{"formula": "ScAlN2", "sg": "P4/mmm", "case": "-0.8% biaxial strain in the (110) plane", "xc": "WC", "mean electron mass [electron masses]": 0.21}
{"formula": "Bi1 Ga4 P3", "sg": "Amm2, no. 38", "xc": "GFN1-xTB (tight binding)", "volume [Å³ per atom]": 26}
{"formula": "Co1 N2 V1", "sg": "R3̄m, no. 166", "xc": "DFT (r2SCAN)", "density of states within about 0.2 eV of the Fermi level [states/eV per atom]": 0.342, "mean Fermi velocity [10⁵ m/s]": 2.207, "spin polarisation near the Fermi level [%]": 94.79, "largest spin moment on one atom [μB]": 1.374}
{"formula": "brannerite-type CdV₂O₆", "sg": "C2/m, no. 12", "xc": "DFT (PBEsol)", "lattice constant a [Å]": 9.387, "lattice constant b [Å]": 3.542, "lattice constant c [Å]": 6.953, "density [g/cm³]": 4.855, "mean distance to the nearest neighbour [Å]": 1.784, "β of the conventional cell [°]": 113.4, "experimental value": "a = 9.359, b = 3.568, c = 6.98 Å (crystal structure determination, on the paper's own axes), density = 4280 kg/m³"}
{"formula": "tetragonal SrTiO₃", "sg": "I4/mcm, no. 140", "xc": "PW91", "remark": "doubtful: it includes the strain energy of another functional's geometry", "energy relative to the P4/mbm structure [meV/atom]": -1.15}
{"formula": "Ag1 Au7 Ni5 Sb3", "sg": "Amm2, no. 38", "xc": "MACE-MPA-0 (machine-learned potential)", "remark": "without LO-TO splitting", "top optical phonon [cm⁻¹]": 191}
{"formula": "α-Al₂O₃", "sg": "R3̄c, no. 167", "case": "-1.2% biaxial strain in the (0001) plane", "xc": "DFT (PBE)", "static permittivity": 10, "experimental value": "unstrained Al2O3 (corundum, R-3c): static permittivity = 9 (298 K, at 60 Hz)"}
{"formula": "Au1 La1", "sg": "Cmcm, no. 63", "case": "at 2 GPa", "xc": "DFT (PBEsol)", "lowest optical phonon at the zone centre (negative if imaginary) [cm⁻¹]": 61.03}
{"formula": "Al4 As5 Ga1", "sg": "Imm2, no. 44", "xc": "DFT (r2SCAN)", "remark": "doubtful: it includes the strain energy of another functional's geometry", "energy of formation [eV per atom]": -0.6}
{"formula": "C2 Co6 Ge1 Zn1", "sg": "P4/mmm, no. 123", "case": "-0.8% biaxial strain in the (001) plane", "xc": "DFT-LDA", "lattice constant a [Å]": 3.619, "lattice constant c [Å]": 7.363, "density [g/cm³]": 8.877, "mean distance to the nearest neighbour [Å]": 1.961, "shortest distance from C to its first shell of neighbours [Å]": 1.801, "longest distance from C to its first shell of neighbours [Å]": 1.881}
{"formula": "Al1 Ga1 P1 Sb1", "sg": "Pmm2, no. 25", "xc": "GW (G₀W₀@PBE)", "remark": "doubtful: the step to a band edge, which was taken from another method's bands, may not hold here", "calculated band gap [eV]": 0.9}
{"formula": "Ge1 Si1 V1 Zr1", "sg": "Pmm2, no. 25", "case": "at 10 GPa", "xc": "DFT (PBEsol)", "volume [Å³ per atom]": 15}